{"formula": "monoclinic Sr3Pt4Ge2", "sg": "C2/m", "case": "Ba at the Sr position (12-fold site), substitution level 1/9", "xc": "WC", "remark": "doubtful: it includes the strain energy of another functional's geometry", "ΔE_sub [eV]": 0.09}
{"formula": "monoclinic InSb3S6", "sg": "P2_1/m", "case": "ultrathin sheet, 2-layer", "xc": "rVV10", "remark": "doubtful: the cells may differ in a second way, such as a distortion that only some of them made, so their differences needn't come from the stated change", "hole eff. mass (directional harmonic avg.) [m_e]": 0.701}
{"formula": "triclinic K2Cu3Se4O12", "sg": "P-1", "case": "neutral missing Cu atom (site 1 of 2), 42-atom host supercell", "xc": "HSE06", "calculated energy gap between occupied and unoccupied states [eV]": 1.476, "total spin moment ms of the cell [μB]": 3, "largest on-site spin moment [μB]": 0.779}
{"formula": "orthorhombic CaLaNiCu", "sg": "Amm2", "xc": "rev-vdW-DF2", "remark": "doubtful: it includes the strain energy of another functional's geometry", "enthalpy of formation [eV/atom]": -0.23}
{"formula": "CuAu-ordered CuInS2", "measured": "CuInS2 (chalcopyrite, I-42d): band gap 1.53 eV (single crystal, 300 K, spectroscopic ellipsometry)", "xc": "r²SCANh+SOC", "calculated largest Eg near the Fermi energy [eV]": 1.014, "calculated energy gap between occupied and unoccupied states [eV]": 1.014}
{"formula": "Fe2PtPdNi2", "sg": "P4/mmm", "case": "(110) surface, 11.1 Å film", "xc": "PBEsol", "magnetization M [μB per atom]": 1.31}
{"formula": "Pd3Ag13", "sg": "Amm2", "xc": "r2SCAN", "lattice constant a [Å]": 8.207, "lattice constant b [Å]": 7.944, "unit cell dimension c [Å]": 8.221}
{"formula": "TlAsTe2", "sg": "R3m", "measured": "TlAsTe2 (amorphous): optical gap 0.62 eV (300 K)", "xc": "PBEsol", "remark": "doubtful: the gap is so narrow that the bands may be crossed or inverted", "calculated electronic band gap [eV]": 0.14}
{"formula": "trigonal CoNi2Ga6", "sg": "P-3m1", "xc": "MACE-MPA-0 (machine-learned potential)", "softest optical mode frequency at q = 0 (negative if unstable) [cm-1]": 60.89}
{"formula": "Sc3P2Bi", "sg": "P63/mmc", "case": "Ti substituting for Sc (3-fold site), 1 in 18", "xc": "r2SCAN", "lattice constant a [Å]": 3.822, "unit cell dimension c [Å]": 19.91, "avg. dopant–NN distance (3 neighbors) [Å]": 2.496, "volumetric strain based on volume per atom [%]": -0.997}
{"formula": "PdPtGe2S8", "sg": "C2/m", "xc": "PET-OMat-S (machine-learned potential)", "remark": "doubtful: it includes the strain energy of another functional's geometry", "enthalpy of formation [eV/atom]": -0.28}
{"formula": "orthorhombic NiBiTe", "sg": "Pmn2_1", "xc": "r2SCAN", "lattice constant a [Å]": 4.006, "lattice constant b [Å]": 5.419, "unit cell dimension c [Å]": 6.454}
{"formula": "(100)-oriented orthorhombic CsRbTlSb surface", "sg": "Imm2", "case": "t_film = 9.2 Å", "xc": "r2SCAN", "EA [eV]": 1.53}
{"formula": "monoclinic Sc8AgGa2", "sg": "C2/m", "xc": "PBEsol", "lattice constant a [Å]": 16.45, "lattice constant b [Å]": 4.612, "unit cell dimension c [Å]": 6.350}
{"formula": "(010)-oriented monoclinic InAl2B2As5 surface", "sg": "Cm", "case": "t_film = 7.5 Å", "xc": "HISS", "calculated electronic band gap [eV]": 1.80}
{"formula": "hexagonal VSe2", "sg": "P-6m2", "case": "ultrathin sheet, 2-layer", "xc": "LDA", "magnetization M [μB per atom]": 0.26}
{"formula": "rhombohedral Mg2SeI2", "sg": "R-3m", "xc": "MACE-MPA-0+D3(BJ) (machine-learned potential)", "B0 [GPa]": 29}
{"formula": "Y2Sc4Sn3O2", "sg": "I4/mmm", "case": "(101) surface, 8.5 Å film", "xc": "HSE06", "remark": "doubtful: the gap is so narrow that the bands may be crossed or inverted", "calculated electronic band gap [eV]": 0.11}
{"formula": "monoclinic PbSn4Se5", "sg": "C2/m", "case": "neutral antisite Pb on the Se sublattice (next to 2 Pb and 4 Sn), relative to the pure elements, supercell of 30 atoms", "xc": "PBEsol", "E_f [eV]": 2.19}
{"formula": "tetragonal Ti2Rh", "sg": "I4/mmm", "case": "Zn at the Rh position, substitution level 1/9", "xc": "r²SCAN+SOC", "N(E) within ~0.4 eV of EF [states/eV per atom]": 0.590}
{"formula": "(010)-oriented orthorhombic CaMgAuIn surface", "sg": "Cmc2_1", "case": "t_film = 5.2 Å", "xc": "r2SCAN", "surface formation energy [J/m²]": 0.82}
{"formula": "tetragonal W2GaSi3", "sg": "P4mm", "case": "neutral antisite W on the Ga sublattice, relative to the pure elements, supercell of 24 atoms", "xc": "r2SCAN", "E_f [eV]": 1.54}
{"formula": "cubic FrCrN2", "sg": "Fd-3m", "case": "Mn at the Cr position, substitution level 1/8", "xc": "r2SCAN", "remark": "doubtful", "ΔE_sub [eV]": 0.86}
{"formula": "(100)-oriented tetragonal Nb4CrN5 surface", "sg": "I4/m", "case": "t_film = 6.9 Å", "xc": "PBEsol", "magnetization M [μB per atom]": 0.34}